Calculated properties

[DFT (PBE)] rock-salt YN: density = 5.824 g/cm³, mean distance to the nearest neighbour = 2.448 Å, lattice constant a = 4.896 Å, mean distance from the Y site to its 6 nearest neighbours = 2.448 Å; vs experiment: density = 5.9 g/cm³ (cubic, theoretical density), a = 4.894 Å (powder)
[DFT (r2SCAN)] BaSnO₂S (space group P4/mmm, tetragonal), under an applied pressure of 2 GPa (remark: doubtful): density of states within about 0.2 eV of the Fermi level = 0.052 states/eV per atom